First-principles data

monoclinic BiNa₂O₄Sb (C2, No. 5), (100)-oriented surface, t_film = 14.7 Å | PBE+D3 | calculated bandgap energy: 1.48 eV
monoclinic ordered Zr₀.₅Ti₀.₅O₂ (P2/c, No. 13), (001)-oriented surface, t_film = 10.2 Å | PBE | calculated bandgap energy: 2.32 eV [observed: bulk Zr0.5Ti0.5O2 (alloy, Pbcn): band gap 3.65 eV (diffuse reflectance at room temperature)]
monoclinic N₆Sc₅Y (P2/m, No. 10) | PW91 | calculated bandgap energy: 0.00 eV
anhydrite II (anhydrous calcium sulfate) | HSE06@PBE | calculated bandgap energy: 8.13 eV
H2YGaO4 (Pm) | HSE06@PBE | calculated bandgap energy: 4.78 eV
monoclinic KSb₂ (C2/m, No. 12) | HSE06@PBE | calculated bandgap energy: 0.65 eV
Ruddlesden-Popper Ba2SnO4 (I4/mmm), (001) surface, 19.9 Å film | HSE06@PBE | calculated bandgap energy: 3.99 eV
orthorhombic ordered InSe₀.₅S₀.₅ (Pmn2₁, No. 31) | PBE+D3(BJ) | calculated bandgap energy: 1.22 eV